tetragonal K₂AgSbO₄ (space group I4̄) by r2SCAN meta-GGA -> lattice constant a 6.342 Å, lattice constant c 7.241 Å, density 4.240 g/cm³, mean distance to the nearest neighbour 2.171 Å, shortest distance from Sb to its first shell of neighbours 1.891 Å, longest distance from Sb to its first shell of neighbours 1.891 Å
tetragonal calcium aluminum telluride CaAl₂Te₄ (space group P4/nbm), biaxially strained by -0.5% in the (001) plane by r2SCAN meta-GGA -> lattice constant a 8.119 Å, lattice constant c 6.745 Å, density 4.515 g/cm³, mean distance to the nearest neighbour 2.739 Å, shortest distance from Al to its first shell of neighbours 2.620 Å, longest distance from Al to its first shell of neighbours 2.647 Å
Mg2SSe (space group R-3m) by r2SCAN meta-GGA -> lattice constant a 3.768 Å, lattice constant c 18.47 Å, density 3.502 g/cm³, mean distance to the nearest neighbour 2.648 Å, shortest distance from S to its first shell of neighbours 2.631 Å, longest distance from S to its first shell of neighbours 2.631 Å
orthorhombic MgHg₂SSe₂ (space group Cmc2₁) by r2SCAN meta-GGA -> lattice constant a 12.76 Å, lattice constant b 7.344 Å, lattice constant c 6.945 Å, density 6.282 g/cm³, mean distance to the nearest neighbour 2.536 Å
CdZn4S2Te3 (space group R3m) by r2SCAN meta-GGA -> lattice constant a 4.198 Å, lattice constant c 51.24 Å, density 5.229 g/cm³, mean distance to the nearest neighbour 2.480 Å
Ti2PtPdGa2 (space group P-6m2), at 4 GPa by DFT (PBEsol) -> lattice constant a 4.346 Å, lattice constant c 5.324 Å, density 10.23 g/cm³, mean distance to the nearest neighbour 2.557 Å, shortest distance from Ti to its first shell of neighbours 2.654 Å, longest distance from Ti to its first shell of neighbours 2.842 Å
rhombohedral Mg₄RhPd₂Au intermetallic (space group R3̄m) by r2SCAN meta-GGA -> lattice constant a 4.469 Å, lattice constant c 21.92 Å, density 8.014 g/cm³, mean distance to the nearest neighbour 2.689 Å, shortest distance from Rh to its first shell of neighbours 2.670 Å, longest distance from Rh to its first shell of neighbours 2.717 Å
triclinic MgIn₂SeS₃ (space group P1), +3.6% strain applied along the [100] axis by r2SCAN meta-GGA -> lattice constant a 5.896 Å, lattice constant b 5.660 Å, lattice constant c 6.867 Å, density 3.820 g/cm³, mean distance to the nearest neighbour 2.486 Å, shortest distance from S to its first shell of neighbours 2.464 Å
monoclinic CuAgHgSnSe₂Te₂ (space group C2), biaxially strained by +0.8% in the (010) plane by r2SCAN meta-GGA -> lattice constant a 8.816 Å, lattice constant b 11.91 Å, lattice constant c 6.241 Å, density 6.406 g/cm³, mean distance to the nearest neighbour 2.556 Å, shortest distance from Sn to its first shell of neighbours 2.607 Å
orthorhombic W₃S₈O (space group Cmmm), P = 8 GPa by r2SCAN meta-GGA -> lattice constant a 8.816 Å, lattice constant b 15.23 Å, lattice constant c 4.322 Å, density 4.715 g/cm³, mean distance to the nearest neighbour 2.222 Å, shortest distance from O to its first shell of neighbours 2.161 Å
α-TiPd, biaxially strained by +1.2% in the (100) plane by r2SCAN meta-GGA -> lattice constant a 4.507 Å, lattice constant b 2.811 Å, lattice constant c 4.934 Å, density 8.197 g/cm³, mean distance to the nearest neighbour 2.709 Å, shortest distance from Pd to its first shell of neighbours 2.709 Å [measured: TiPd (Pmma): a = 4.55 Å (powder, X-ray diffraction, on the paper's own axes)]
monoclinic cesium barium tin telluride Cs₂BaSn₂Te₄ (space group C2/m) by HSE06 hybrid DFT -> lattice constant a 19.72 Å, lattice constant b 4.573 Å, lattice constant c 9.783 Å, density 4.898 g/cm³, mean distance to the nearest neighbour 3.185 Å, β of the conventional cell 117.8 °
RbVCl6 (space group R-3) by r2SCAN meta-GGA -> lattice constant a 9.271 Å, lattice constant c 8.503 Å, density 2.748 g/cm³, mean distance to the nearest neighbour 2.416 Å
anatase-type ZrO₂, P = 8 GPa by HSE06 hybrid DFT -> lattice constant a 3.963 Å, lattice constant c 10.48 Å, density 4.975 g/cm³, mean distance to the nearest neighbour 2.043 Å, shortest distance from O to its first shell of neighbours 2.043 Å, longest distance from O to its first shell of neighbours 2.123 Å [measured: ZrO2 (phase not stated) at ambient pressure: density 5.8 g/cm³ (engineering ceramic)]
alpha-AuO₂F₆, P = 1 GPa by r²SCAN+D3(BJ) -> lattice constant a 4.891 Å, lattice constant b 4.951 Å, lattice constant c 5.008 Å, density 5.072 g/cm³, mean distance to the nearest neighbour 1.735 Å, shortest distance from O to its first shell of neighbours 1.135 Å [measured: AuO2F6 (P-1): a = 4.933, b = 4.973, c = 5.006 Å (diffraction, on the paper's own axes)]
CoZrF6 (space group R-3), at 3 GPa by r2SCAN meta-GGA (remark: doubtful: two programs disagree under PBEsol) -> lattice constant a 5.004 Å, lattice constant c 14.09 Å
PtSSe (space group P-3m1) by r²SCAN+D3(BJ) -> lattice constant a 3.634 Å, lattice constant c 10.43 Å, density 8.520 g/cm³, mean distance to the nearest neighbour 2.439 Å
rhombohedral tantalum tungsten molybdenum carbide TaWMoC₃ (space group R3) by r2SCAN meta-GGA -> lattice constant a 5.113 Å, lattice constant c 8.531 Å, density 12.82 g/cm³, mean distance to the nearest neighbour 2.206 Å
orthorhombic Ba₂In₂O₅, +1.2% strain applied along the [100] axis by r2SCAN meta-GGA -> lattice constant a 16.91 Å, lattice constant b 6.101 Å, lattice constant c 5.961 Å, density 6.311 g/cm³, mean distance to the nearest neighbour 2.216 Å, shortest distance from In to its first shell of neighbours 2.049 Å [measured: Ba2In2O5 (Ima2): a = 16.754, b = 6.105, c = 5.973 Å (diffraction, on the paper's own axes)]
8H-ZnS (space group P6₃mc), biaxially strained by +0.8% in the (112̄0) plane by r2SCAN meta-GGA -> lattice constant a 3.827 Å, lattice constant c 25.11 Å, density 4.094 g/cm³, mean distance to the nearest neighbour 2.339 Å, shortest distance from Zn to its first shell of neighbours 2.338 Å, longest distance from Zn to its first shell of neighbours 2.349 Å [measured: unstrained ZnS (8H, P63mc): a = 3.82, c = 24.96 Å; unstrained ZnS (phase not stated): density 4100 kg/m³ (Ag-activated scintillator)]
Ga2In4N3As3 (space group Pmm2) by r2SCAN meta-GGA (remark: doubtful: a label or description may not fit the structure that was computed) -> lattice constant a 3.802 Å, lattice constant b 3.864 Å
monoclinic TiTa₂Nb₂ intermetallic (space group C2/m) by r2SCAN meta-GGA -> lattice constant a 13.63 Å, lattice constant b 4.641 Å, lattice constant c 2.852 Å, density 11.08 g/cm³, mean distance to the nearest neighbour 2.814 Å, β of the conventional cell 98.30 °
orthorhombic ReRh₂ intermetallic (space group Cmcm), biaxially strained by +2% in the (010) plane by r2SCAN meta-GGA -> lattice constant a 2.757 Å, lattice constant b 14.01 Å, lattice constant c 4.428 Å, density 15.23 g/cm³, mean distance to the nearest neighbour 2.669 Å, shortest distance from Re to its first shell of neighbours 2.667 Å
cubic francium cesium lead fluoride FrCsPb₂F₆ (space group Fm3̄m), biaxially strained by -0.8% in the (111) plane by HSE06 hybrid DFT -> lattice constant a 9.734 Å, density 6.369 g/cm³, mean distance to the nearest neighbour 2.631 Å, shortest distance from Pb to its first shell of neighbours 2.434 Å, longest distance from Pb to its first shell of neighbours 2.434 Å, strain normal to the (111) plane 0.963 %